DFT results

With PBEsol, at 300 K with vibrations, on the crystal relaxed again in that, we obtain for rock-salt NTi [Fm3̄m, no. 225] a volume of 9.4 Å³/atom. Experiment gives it a volume of 9.51 Å³/atom (diffraction). Calculations on Zr2Co [I4/mcm] with DFT (LDA) yield a lattice constant a of 6.206 Å and a lattice constant c of 5.323 Å. As measured, it has a = 6.36, c = 5.514 Å (303 K, powder XRD). With revPBE, we obtain for rhombohedral F₃Ti [R3̄c, no. 167] a volume of 15.7 Å³/atom. In experiments on F3Ti (R-3c), the volume is 14.53 Å³/atom (diffraction). With MS2, we obtain for Ba2YInSe5 [Cmc21] a lattice constant a of 4.278 Å, a lattice constant b of 18.924 Å and a lattice constant c of 13.357 Å. In experiments on it, a = 4.252, b = 18.74, c = 13.271 Å (153 K, diffraction, on the paper's own axes). Calculations on bcc Fe [Im-3m] with vdW-DF3-opt2 yield a net magnetic moment of 2.15 μB/atom. Experimentally, it has a saturation moment per atom of 2.218 μB. Calculations on B₂BaCuO₅ [C2, no. 5] with r²SCAN+D4 yield a spin moment of Cu of 0.67 μB. Calculations on Rh [Fm3̄m, no. 225] with vdW-DF3-opt2 yield a lattice constant a of 3.805 Å. As measured, it has a = 3.8 Å (cubic close packed, electrolytically deposited). With DFT-PBE, we obtain for Mn3Ta2O8 [I41/a] a volume of 12.2 Å³/atom. As measured, it has a volume of 11.81 Å³/atom (100 K, diffraction).